Simulation summary

As measured, TiNiSb (F-43m) has a volume of 16.87 Å³/atom (diffraction). vdW-DF2 gives half-Heusler TiNiSb a volume of 19.0 Å3/atom. Experiment gives LiI (Fm-3m) a volume of 27.00 Å³/atom (diffraction). optB88-vdW predicts that rock-salt LiI has a volume of 26.8 Å3/atom. In the lab, CuF2 (P21/c) shows a formation enthalpy of -542.7 kJ/mol (298 K). rVV10 gives monoclinic CuF2 (space group P21/c) a formation enthalpy of -1.67 eV/atom. In the lab, TiNiSn (F-43m) shows a volume of 17.47 Å³/atom (diffraction). r2SCAN+D4 gives half-Heusler TiNiSn a volume of 17.0 Å3/atom.